vdW-DF run on NaLi2Ba3SbBi2 [Imm2] finished: calculated bandgap energy = 0.8 eV
BEEF-vdW run on Pd3Co2In2 [C2/m] finished: magnetic moment per atom = 0.5 μ_B/atom
HSE06 run on SrLi4Ge3 [P4/mmm] finished: lowest ω_opt(Γ) (< 0 if imaginary) = 84.85 cm⁻¹
r2SCAN run on BaNb2O6 [Pmma], +1.6% biaxial strain in the (010) plane (remark: doubtful) finished: harmonic mean of the directional hole effective masses = 2.238 m0
rSCAN run on β-molybdenum digermanide [I4/mmm], -0.8% axial strain in the [110] direction finished: DOS within ~0.2 eV of E_F = 0.169 states/eV per atom, avg. Fermi velocity v_F = 4.179 10⁵ m/s
HSE06 run on Mo2GaC [C2/m] (remark: doubtful: it includes the strain energy of another functional's geometry) finished: enthalpy of formation = -0.1 eV atom⁻¹
PBEsol run on Cu3CS4 [I-42m], -0.5% axial strain in the [001] direction finished: V/N = 15 Å³/atom
PBEsol+DMFT run on Sn2NbTe4 [C2/m] finished: largest long-lived d-shell local moment in the paramagnetic state = 0.521 μ_B, instantaneous d-shell moment (maximum over sites) = 1.860 μ_B, quasiparticle mass enhancement = 1.312
HSE06 run on TaAg8 [I4/mmm], +1.6% isotropic strain within the (001) plane finished: calculated bandgap energy = 0.0 eV
HSE06 run on α-quartz germanium dioxide [P3121] finished: CBM effective mass = 0.42 m0
HSE06 run on WPd3Cu2 [P4/mmm], +2% biaxial strain in the (001) plane, other dimensions held finished: DOS within ~0.2 eV of E_F = 0.412 states/eV per atom
SG4 run on Pb6SiO8 [F-43m] finished: CBM effective mass = 0.46 m0
PBEsol run on Ta2Co6B [Fm-3m], spin polarization neglected finished: cell length a = 7.344 Å, mass density = 12.18 g cm⁻³, mean nearest-neighbour (NN) spacing = 2.066 Å
MACE-MPA-0+D3(BJ) (machine-learned potential) run on B-tantalum pentoxide, +0.5% isotropic strain within the (001) plane finished: V/N = 12 Å³/atom [experiment: unstrained Ta2O5 (Pmmm): volume = 12.73 Å³/atom (diffraction)]
LDA run on AuPd2Sn2 [Pmma] finished: DOS within ~0.2 eV of E_F = 0.380 states/eV per atom
r2SCAN run on KRuO3 [R-3] finished: cell length a = 5.373 Å, lattice parameter c = 17.24 Å, mass density = 4.348 g cm⁻³, mean nearest-neighbour (NN) spacing = 2.087 Å, d_min(Ru–first shell) = 1.944 Å, maximum first-shell Ru–neighbour separation r_max = 1.946 Å
r2SCAN+D4 run on C12H12O4 [C2/m], external pressure of 3 GPa finished: V/N = 8 Å³/atom [experiment: C12H12O4 (C2/m) at ambient pressure: volume = 9.20 Å³/atom (293 K, diffraction)]
SCAN run on K2CaPbBr6 [Fm-3m] finished: harmonic mean of the directional hole effective masses = 1.114 m0, median of the optical transition energies = 7.341 eV
r2SCAN run on Y2Ir6B [Fm-3m], -2% isotropic strain within the (001) plane finished: mass density = 16.52 g cm⁻³, mean nearest-neighbour (NN) spacing = 2.268 Å, d_min(B–first shell) = 2.087 Å, maximum first-shell B–neighbour separation r_max = 2.143 Å, lattice strain Δd/d_0 of the (001) planes = 1.750 %
HSE06+D3 run on C3H12GaN [R3m] finished: calculated bandgap energy = 6.8 eV
r2SCAN+D3(BJ) run on O (oxygen) [P42/mnm], external pressure of 2 GPa finished: absorption edge at α = 10 μm⁻¹ = 6.254 eV, power reflection coefficient at 589 nm = 3.803 %, refractive index at 589 nm = 1.484, extinction coefficient at 589 nm = 0.000, refractive index at 193 nm = 2.127, extinction coefficient at 193 nm = 0.314 [experiment: O2 (solid) at ambient pressure: refractive index = 1.25 (4 K)]
HSE06+D3 run on 2H-tin disulfide [P-3m1], +2.4% [1-100]/[11-20] shear strain finished: CBM effective mass = 0.45 m0
LAK run on Cs2CrClBr5 [I4mm] finished: DOS within ~0.2 eV of E_F = 0.812 states/eV per atom, near-E_F spin polarization = 69.54 %, largest atomic spin magnetic moment = 2.900 μ_B
optB86b-vdW run on Rh3Co2 [R-3m] (remark: doubtful: it includes the strain energy of another functional's geometry) finished: enthalpy of formation = 0.1 eV atom⁻¹
PET-OMat-S (machine-learned potential) run on Hf3IrPdIn3 [P-6], +2% biaxial strain in the (11-20) plane, other dimensions held finished: E(ε) − E(0) = 11.48 meV/atom, mean in-plane normal stress in the tension-positive convention = 4.262 GPa
vdW-DF2 run on KTlBiH [P3m1] (remark: without LO-TO splitting) finished: maximum zone-center phonon frequency (no LO-TO splitting) = 1006 cm⁻¹
SevenNet-0 (machine-learned potential) run on Lu2ScO2 [I4/mmm], lattice parameters set to Lu2BiO2 values (remark: doubtful: a control may not isolate what it is meant to, or may not be quite as described) finished: Hill shear modulus = 20.94 GPa, Young's modulus (Voigt–Reuss–Hill average) = 51.24 GPa
mTASK run on CaSc2FeS6 [R-3] finished: calculated bandgap energy = 0.0 eV
HSE06 run on SrPbSe2 [P4/mmm] finished: calculated bandgap energy = 1.3 eV
PBEsol run on VO2 (vanadium dioxide) [Cmcm], +2.25% biaxial strain in (001), no Poisson relaxation finished: magnetic moment per atom = 0.3 μ_B/atom
PBEsol run on V3WSi2C6 [P3m1], lattice parameters set to Nb3WSi2C6 values finished: DOS within ~0.4 eV of E_F = 0.613 states/eV per atom
rev-vdW-DF2 run on CuScF4 [P-43m], external pressure of 4 GPa finished: V/N = 15 Å³/atom